Ba₂ScCAs [P6̄m2] | PBE | lattice constant a 4.162 angstrom | lattice parameter c 10.14 angstrom | density 4.438 g/cc | mean nearest-neighbor separation 2.819 angstrom | separation of the closest pair of atoms 2.403 angstrom
Cs₂SnI₆ [Fm3̄m], Ge on the Sn site, 1 in every 4 substituted | LDA (remark: doubtful: it includes the strain energy of another functional's geometry) | energy of substitution 1.0 eV
Pb₂TeS [R3̄m] | revPBE | calculated band gap 0.7 eV
PbBr₂ [P3̄m1], nanosheet, 3-layer slab | PBE0@PBE | calculated band gap 4.1 eV [observed: bulk PbBr2 (Pnma): band gap = 4.1 eV (8 K, two-photon excitation spectroscopy)]